Q: What does r2SCAN+rVV10 give for MgHf2Au3 in P4/mmm?
A: The volume is 18 Å³ per atom.

In experiments on MnPt (P4/mmm), the volume is 14.66 Å³/atom (diffraction).
Task: estimate the DFT-HSE06 result for platinum manganese in Pmma (remark: not the ground state; doubtful).
Answer: volume 15 Å³ per atom

Task: estimate the DFT-r2SCAN result for Li2AlGaI8 in C2.
Answer: volume 41 Å³ per atom

Q: What does DFT-PBEsol give for AlB2P3 in P3m1?
A: The volume is 14 Å³ per atom.

Task: estimate the DFT-PBEsol result for NiAs-type scandium monotelluride.
Answer: volume 25 Å³ per atom

In experiments on CuGaSe2 (I-42d), the volume is 21.76 Å³/atom (293 K, diffraction).
Task: estimate the DFT-r2SCAN result for chalcopyrite CGSe.
Answer: volume 22 Å³ per atom

Task: estimate the HISS result for Ti3Mo3Sb2 in R32.
Answer: volume 16 Å³ per atom

Task: estimate the DFT-r2SCAN result for In3GaAs4 in Amm2.
Answer: volume 27 Å³ per atom